Ga2Hf2La (space group I4/mmm) by PBEsol => mean atomic volume 22 A^3/atom
Rh2O3(II)-type gallium(III) oxide by r²SCAN+D4 => mean atomic volume 9 A^3/atom; vs experimental value: Ga2O3 (C2/m): volume = 10.44 Å³/atom (273 K, diffraction)
Ga2AlN2As (space group P3m1), at 2 GPa by r²SCAN+SOC => mean atomic volume 14 A^3/atom
Ga3AlPN3 (space group Pm), +1.6% uniaxial strain along [100] by r²SCAN => mean atomic volume 13 A^3/atom
CuFrO2 (space group Cmcm) by PBEsol+U => mean atomic volume 22 A^3/atom
NiPtB2 (space group I-4m2), at 4.5 GPa by PET-MAD-S 1.6 (machine-learned potential) => mean atomic volume 12 A^3/atom
WMoS4 (space group P-6m2), -3% uniaxial strain along [11-20] by BEEF-vdW => mean atomic volume 19 A^3/atom
delafossite cuprous aluminate (space group R-3m) by PBEsol => mean atomic volume 10 A^3/atom; vs experimental value: volume = 10.04 Å³/atom (diffraction)
Zn2IrSr (space group R3m), -4.5% biaxial strain in the (0001) plane by PBEsol => mean atomic volume 20 A^3/atom
magnesium boron nitride (space group P4/mmm), at 12 GPa by r²SCAN => mean atomic volume 10 A^3/atom; vs experimental value: Mg3BN3 (P63/mmc) at ambient pressure: volume = 12.46 Å³/atom (diffraction)
SnScTe (space group P4/nmm), at 4 GPa by PET-OMat-S (machine-learned potential) => mean atomic volume 24 A^3/atom
Mg3GeSe4 (space group I-42m) by r²SCAN => mean atomic volume 28 A^3/atom
MgBePb2As4 (space group I-4) by PBEsol => mean atomic volume 26 A^3/atom
Al2ZrGe (space group I4/mmm) by PBEsol => mean atomic volume 17 A^3/atom
MoNb4 (space group I4/m), -0.5% biaxial strain in the (001) plane by HSEsol => mean atomic volume 17 A^3/atom
In2Sr (space group P4/nmm) by LDA => mean atomic volume 29 A^3/atom
AlMg2CuS4 (space group I-4) by r²SCAN+D4 => mean atomic volume 20 A^3/atom
Zn2PdTa2Zr (space group I4mm) by HSE06 => mean atomic volume 17 A^3/atom
ZnBe3S2Se2 (space group R3m) by PET-OMAD-S (machine-learned potential) => mean atomic volume 17 A^3/atom
Al7P2As3Sb2 (space group R3m) by PBEsol => mean atomic volume 24 A^3/atom
CdPbS2 (space group Pmn21), at 1 GPa by r²SCAN => mean atomic volume 23 A^3/atom
Cd4SeTe3 (space group Cmmm) by r²SCAN => mean atomic volume 27 A^3/atom
MgRh2Ga (space group Fm-3m) by r²SCAN+SOC => mean atomic volume 14 A^3/atom
Sn5SSe3Te (space group R3m), +0.75% uniaxial strain along [0001] by HSE06 => mean atomic volume 28 A^3/atom
NbTa2C3 (space group Immm) by PBEsol => mean atomic volume 11 A^3/atom
TiW2SiC4 (space group P3m1), +1% biaxial strain in the (0001) plane by HISS => mean atomic volume 12 A^3/atom
Ca2SrSe3 (space group P-3m1) by PBEsol => mean atomic volume 27 A^3/atom
HgCd3SSe3 (space group Amm2) by LAK => mean atomic volume 30 A^3/atom
InYSSe (space group R3m) by PBEsol => mean atomic volume 26 A^3/atom
Au2Ta (space group P6/mmm) by PET-MAD-S 1.6 (machine-learned potential) => mean atomic volume 17 A^3/atom
SnCa8GeP2 (space group I4/mmm), at 1 GPa by PET-OMat-S (machine-learned potential) => mean atomic volume 29 A^3/atom
rocksalt zirconium nitride (space group Fm-3m) by PET-MAD-S 1.6 (machine-learned potential) => mean atomic volume 12 A^3/atom; vs experimental value: volume = 11.99 Å³/atom (diffraction)